Calculated properties

Crystal  Symmetry  System  Theory  Remark  Top optical phonon [cm⁻¹]  experiment
ScPO4 (scandium phosphate)  I-4  -  MACE-MPA-0 (machine-learned potential)  without LO-TO splitting  1044  -
zinc blende gallium arsenide  -  -  SCAN  without LO-TO splitting  263  highest zone-centre phonon = 267.5 cm⁻¹ (zone-centre TO phonon)
Ir2Si  P63/mmc  at p = 10 GPa  MACE-MPA-0 (machine-learned potential)  without LO-TO splitting  351  -
AuCu3-type YIn3  Pm-3m  -  r2SCAN  without LO-TO splitting  164  -